Calculated properties

According to HSE06, on the structure from r2SCAN+U, of the electrons alone, at long wavelengths, CaLaFeSnO6 in No. 7 has a birefringence of 0.016 and a refraction index of 2.103.
At the r2SCAN, of the electrons alone, at long wavelengths level, ordered Hg0.2Cd0.8Te in No. 160 shows a birefringence of 0.082 and a refraction index of 2.964.
According to r2SCANh, of the electrons alone, at long wavelengths, rubidium tetraperoxomolybdate(VI) (Rb2Mo(O2)4) in No. 14 has a birefringence of 0.016 and a refraction index of 1.619.
At the r2SCANh, of the electrons alone, at long wavelengths level, ilmenite-type calcium stannate shows a birefringence of 0.079 and a refraction index of 1.854.
According to r2SCAN0, of the electrons alone, at long wavelengths, La2Si3O9 in No. 2 has a birefringence of 0.098 and a refraction index of 1.624.
At the HSE06, of the electrons alone, at long wavelengths level, bismuth silicon oxide (Bi12SiO20) in No. 197 shows a birefringence of 0.000 and a refraction index of 2.288. As measured, Bi12SiO20 (I23) has a refractive index of 2.54.
At the B3LYP, of the electrons alone, at long wavelengths level, gallium phosphide (GaP) shows a birefringence of 0.000 and a refraction index of 3.031. Experimentally, GaP (F-43m) has a refractive index of 3.31.
At the HSE06, on the structure from r2SCAN+U, of the electrons alone, at long wavelengths level, FeIn3Ti2O10 in No. 4 shows a birefringence of 0.142 and a refraction index of 2.244.
At the r2SCAN, of the electrons alone, at long wavelengths level, chalcopyrite CdSiAs2 in I-42d shows a birefringence of 0.011 and a refraction index of 3.375.
At the HSE06, on the structure from r2SCAN, of the electrons alone, at long wavelengths level, gadolinium stannate (Gd2Sn2O7) in No. 227 shows a birefringence of 0.000 and a refraction index of 1.984.
According to r2SCANh, of the electrons alone, at long wavelengths, NaTlS2 in R-3m has a birefringence of 0.490 and a refraction index of 2.540.
At the r2SCANh, of the electrons alone, at long wavelengths level, LaBiO3 in R3c shows a birefringence of 0.043 and a refraction index of 2.182.
At the HSEsol, of the electrons alone, at long wavelengths level, ordered In0.75Al0.25P in No. 215 shows a birefringence of 0.000 and a refraction index of 2.935.
At the HSE06, on the structure from r2SCAN+U, of the electrons alone, at long wavelengths level, Ge2VO6 in No. 15 shows a birefringence of 0.089 and a refraction index of 1.938.
At the r2SCAN, of the electrons alone, at long wavelengths level, α-BiB3O6 in C2 shows a birefringence of 0.166 and a refraction index of 1.819. Experiment gives it a refractive index of 1.917 (single crystal, at 1064 nm, greatest principal value, 298 K).
According to HSE06, on the structure from r2SCAN+U, of the electrons alone, at long wavelengths, MgNiSiO4 in No. 62 has a birefringence of 0.003 and a refraction index of 1.764.
According to HSEsol, of the electrons alone, at long wavelengths, Ge4Te3Se in R3m has a birefringence of 0.553 and a refraction index of 5.951.
According to HSE06, on the structure from r2SCAN+U, of the electrons alone, at long wavelengths, Mg2MnWO6 in R3 has a birefringence of 0.012 and a refraction index of 2.062.
According to HSE06, of the electrons alone, at long wavelengths, β-silicon nitride in No. 176 has a birefringence of 0.023 and a refraction index of 1.983. In experiments on it, the refractive index is 2.05 (β, at 589 nm, least principal value, depends strongly on additives or impurities).
According to r2SCANh, of the electrons alone, at long wavelengths, CdAl4P4Se in No. 160 has a birefringence of 0.062 and a refraction index of 2.636.
At the r2SCANh, of the electrons alone, at long wavelengths level, BaGa2O3S in Imm2 shows a birefringence of 0.036 and a refraction index of 1.904.
According to r2SCAN, of the electrons alone, at long wavelengths, BaLu2O4 in No. 62 has a birefringence of 0.032 and a refraction index of 2.025.
At the HSE06, on the structure from r2SCAN+U, of the electrons alone, at long wavelengths level, Ca3FeSi2O8 in No. 26 shows a birefringence of 0.030 and a refraction index of 1.710.
According to r2SCAN, of the electrons alone, at long wavelengths, ZrSn2O6 in No. 162 has a birefringence of 0.056 and a refraction index of 2.081.